{"compound": "hexagonal PbMg₂S₃O₁₂", "space_group": "P6₃/m", "method": "r²SCAN", "volume [Å³ per atom]": 12.8}
{"compound": "Y2Sc2Ga3N7", "space_group": "Imm2", "method": "GGA-PBEsol", "volume [Å³ per atom]": 11.4}
{"compound": "NiAs-type VP", "method": "GGA-PBEsol", "volume [Å³ per atom]": 12.9, "lab value": "volume = 13.62 Å³/atom (diffraction)"}
{"compound": "trigonal ordered InAs₀.₅P₀.₅", "space_group": "P3m1", "method": "PBE+D3", "volume [Å³ per atom]": 27.8}
{"compound": "MgSnCS", "space_group": "R3m", "method": "MACE-MPA-0 (machine-learned potential)", "volume [Å³ per atom]": 20.8}
{"compound": "triclinic Cd₃Br₄Cl₂", "space_group": "P1̄", "method": "r2SCAN+D3(BJ)", "volume [Å³ per atom]": 27.7}
{"compound": "monoclinic ordered In₀.₂₅Ga₀.₂₅Al₀.₅Sb₀.₇₅As₀.₂₅", "space_group": "Pm", "method": "PET-OMat-S (machine-learned potential)", "volume [Å³ per atom]": 30.0}
{"compound": "hexagonal ordered VSn₀.₂₅Ge₀.₇₅H", "space_group": "P6̄m2", "method": "GGA-PBE", "volume [Å³ per atom]": 11.2}
{"compound": "tetragonal ordered AlP₀.₈As₀.₂", "space_group": "I4̄", "method": "MACE-MPA-0 (machine-learned potential)", "volume [Å³ per atom]": 21.2}
{"compound": "orthorhombic ordered Mg₀.₅Zn₀.₅O", "space_group": "Pmc2₁", "method": "GGA-PBE", "volume [Å³ per atom]": 12.3}
{"compound": "rhombohedral Ti₃AlO₆", "space_group": "R3", "method": "GGA-PBEsol", "volume [Å³ per atom]": 9.8}
{"compound": "L12 Fe₃Ni", "space_group": "Pm3̄m", "method": "SevenNet-0 (machine-learned potential)", "volume [Å³ per atom]": 11.6}
{"compound": "MoAsF", "space_group": "R3m", "method": "MACE-MPA-0+D3(BJ) (machine-learned potential)", "volume [Å³ per atom]": 19.7}
{"compound": "orthorhombic TiIrSi₂", "space_group": "Pmn2₁", "method": "GGA-PBE", "volume [Å³ per atom]": 14.3}
{"compound": "SrBi2O6", "space_group": "P-31m", "method": "SevenNet-l3i5 (machine-learned potential)", "volume [Å³ per atom]": 16.7, "lab value": "volume = 15.77 Å³/atom (diffraction)"}
{"compound": "orthorhombic ordered ZnSe₀.₅S₀.₅", "space_group": "Pmn2₁", "method": "PET-OMat-S (machine-learned potential)", "volume [Å³ per atom]": 21.9}